TiGeTe [P4/nmm] by optB86b-vdW -> volume 20 Å³/atom
PbGe3O8 [P-3m1] by r2SCAN meta-GGA -> volume 11 Å³/atom
Ga3Co13 [Amm2] by r2SCAN meta-GGA -> volume 11 Å³/atom
MoCu3Sm4O12 [P2_1/m] by r²SCAN+U -> volume 14 Å³/atom
ZnMn3O7 [P63] by r2SCAN meta-GGA -> volume 10 Å³/atom
Al3B4 [R-3m] by DFT-LDA -> volume 9 Å³/atom
Ga2Ni4Hf4SbAs [C2] by r2SCAN meta-GGA -> volume 17 Å³/atom
GaAl2C [R-3m] by r2SCAN meta-GGA -> volume 15 Å³/atom
Rh4Ru7Li [P-6m2], spin polarisation off by r2SCAN meta-GGA -> volume 14 Å³/atom
Fe5F18 [P-31m] by r²SCAN+U -> volume 16 Å³/atom
NH4AlGeO4 [Pna2_1] by r2SCAN meta-GGA -> volume 10 Å³/atom
Ga3OCl5 [P-1] by r²SCAN+rVV10 -> volume 25 Å³/atom
bismuth diselenide [C2/m] by r²SCAN+rVV10 -> volume 28 Å³/atom
IrLi3 [Fm-3m] by optB86b-vdW -> volume 13 Å³/atom
AuZnCuSiTe4 [I-4] by HSE06+D3 -> volume 27 Å³/atom
GaCoRe2Ge4 [Pnn2] by DFT (PBEsol) -> volume 15 Å³/atom
Ba3ZnAl2Si3 [P-62m] by r²SCAN+rVV10 -> volume 27 Å³/atom
Cu2CdSiTe2S2 [C2] by r2SCAN meta-GGA -> volume 23 Å³/atom
WTiO5 [C2/m] by r2SCAN meta-GGA -> volume 13 Å³/atom
Cu2BaO4 [C2/m] by r²SCAN+U -> volume 16 Å³/atom
Co2BeO4 [Pnma] by r2SCAN meta-GGA -> volume 8 Å³/atom
Bi4AgBa3O12 [Im-3m] by r2SCAN meta-GGA -> volume 16 Å³/atom
LiMgB2H [R3m] by DFT (PBEsol) -> volume 10 Å³/atom
Al2AgLiSe4 [I-4] by HSE06+D3 -> volume 23 Å³/atom
SrSb2 [P2_1/m] by vdW-DF-cx -> volume 30 Å³/atom
WTiO2 [Pmn2_1] by r2SCAN meta-GGA -> volume 12 Å³/atom
Li4HgP2 [Cc] by r²SCAN+rVV10 -> volume 16 Å³/atom
Al2CaGe2As4 [P-3m1] by HSE06 hybrid DFT -> volume 24 Å³/atom
Y5GeS4 [I4/m] by DFT (PBEsol) -> volume 21 Å³/atom
K3O2I [P4/mmm] by HSEsol -> volume 27 Å³/atom
γ′-GaSe [R-3m] by r²SCAN+rVV10 -> volume 25 Å³/atom; vs lab value: GaSe (P63/mmc): volume 24.13 Å³/atom (diffraction)
RuZn5 [I4] by r2SCAN meta-GGA -> volume 15 Å³/atom